Calculated properties

r²SCAN gives AlMo (P3m1) a mass density of 6.545 g/cm³, an avg. NN distance r_NN of 2.751 Å, a cell length a of 2.821 Å, a lattice parameter c of 13.57 Å and an average Mo-site bond length (12 nearest neighbors) of 2.805 Å.
r²SCAN predicts that BiSb (P4/mmm) (started as Pm) has a mass density of 8.544 g/cm³, an avg. NN distance r_NN of 3.174 Å, a cell length a of 4.501 Å, a lattice parameter c of 3.174 Å and a d_min(Bi–any atom) of 3.174 Å. Measurements on BiSb (R-3m) find a density of 8.392 g/cm³ (284.15 K, specific gravity of Bi-Sb alloy).
PBE predicts that Hf1 O6 Sn1 Sr2 (Fm-3m) has a mass density of 6.736 g/cm³, an avg. NN distance r_NN of 2.232 Å, a cell length a of 8.245 Å and an average Hf-site bond length (6 nearest neighbors) of 2.060 Å.
PBE gives Be2Zn2S3Se (P3m1) a mass density of 3.715 g/cm³, an avg. NN distance r_NN of 2.208 Å, a cell length a of 3.698 Å, a lattice parameter c of 12.23 Å and an average Be-site bond length (4 nearest neighbors) of 2.198 Å.
PBEsol predicts that β-CoGa has a mass density of 9.319 g/cm³, an avg. NN distance r_NN of 2.460 Å, a cell length a of 2.841 Å and an average Co-site bond length (12 nearest neighbors) of 2.587 Å. Measurements on it find a = 2.88 Å (CsCl type).
PBEsol predicts that copper(I) bromide (CuBr) (P6_3mc) has a mass density of 5.457 g/cm³, an avg. NN distance r_NN of 2.414 Å, a cell length a of 3.939 Å, a lattice parameter c of 6.499 Å and a d_min(Cu–any atom) of 2.414 Å. Measurements on it find a = 4.06, c = 6.66 Å (wurtzite, 298 K). Measurements on CuBr (zincblende, F-43m) find a density of 5.17 g/cm³.
PBE+D3(BJ) gives HfSSe (P-3m1) a mass density of 6.985 g/cm³, an avg. NN distance r_NN of 2.605 Å, a cell length a of 3.660 Å, a lattice parameter c of 11.87 Å and an average Hf-site bond length (6 nearest neighbors) of 2.605 Å. Experiment gives it a = 3.694 Å (CdI2 type).
PBE predicts that molybdenum (Mo) has a mass density of 10.10 g/cm³, an avg. NN distance r_NN of 2.737 Å, a cell length a of 3.160 Å and an average Mo-site bond length (8 nearest neighbors) of 2.737 Å. Experiment gives it a density of 10.2 g/cm³ (cubic) and a = 3.146 Å (X-ray powder camera).